hexagonal MoP / r²SCAN (remark: without LO-TO splitting) / top zone-centre optical mode: 410 cm^-1 [measured: highest zone-centre phonon = 409 cm⁻¹ (single crystal, Raman at room temperature)]
HgZnTe2 (space group No. 160) / GGA-PBEsol (remark: without LO-TO splitting) / top zone-centre optical mode: 174 cm^-1
Nowotny–Juza LiZnN, at 15 GPa / GGA-PBEsol (remark: without LO-TO splitting) / top zone-centre optical mode: 552 cm^-1
ZnSe, at 2 GPa / GGA-PBEsol (remark: without LO-TO splitting) / top zone-centre optical mode: 220 cm^-1 [measured: ZnSe (zinc blende, F-43m) at ambient pressure: highest zone-centre phonon = 205 cm⁻¹ (powder, 300 K, Raman scattering)]
Zn2HgSeTe2 (space group No. 119) / Stillinger-Weber (force field) (remark: without LO-TO splitting) / top zone-centre optical mode: 304 cm^-1
Ta2WCu (space group No. 123) / GGA-PBEsol (remark: without LO-TO splitting) / top zone-centre optical mode: 196 cm^-1
In4P3As (space group P-4m2) / GGA-PBEsol (remark: without LO-TO splitting) / top zone-centre optical mode: 321 cm^-1
B1 RbF / GGA-PBEsol (remark: without LO-TO splitting) / top zone-centre optical mode: 150 cm^-1 [measured: highest zone-centre phonon = 156 cm⁻¹ (far-infrared reflection)]
B2 LaCd, at 3 GPa / GGA-PBEsol (remark: without LO-TO splitting) / top zone-centre optical mode: 116 cm^-1
Cu3Au-type PtCu3, +1.2% uniaxial strain parallel to [001] / PET-OMat-S (machine-learned potential) (remark: without LO-TO splitting) / top zone-centre optical mode: 225 cm^-1
TiVMoC2 (space group R3m) / r²SCAN (remark: without LO-TO splitting) / top zone-centre optical mode: 683 cm^-1
RbO3F (space group No. 160) / GGA-PBEsol (remark: without LO-TO splitting) / top zone-centre optical mode: 992 cm^-1
RuIrAgCu (space group No. 156) / r²SCAN (remark: without LO-TO splitting) / top zone-centre optical mode: 255 cm^-1
ZrTaC2 (space group R-3m) / GGA-PBEsol (remark: without LO-TO splitting) / top zone-centre optical mode: 695 cm^-1
α-Li2O, +1.2% (111) biaxial strain / GGA-PBEsol (remark: without LO-TO splitting) / top zone-centre optical mode: 532 cm^-1 [measured: unstrained Li2O (antifluorite, Fm-3m): highest zone-centre phonon = 520 cm⁻¹ (powder, Raman spectroscopy)]
GaAlSb2 (space group P-4m2) / GGA-PBEsol (remark: without LO-TO splitting) / top zone-centre optical mode: 334 cm^-1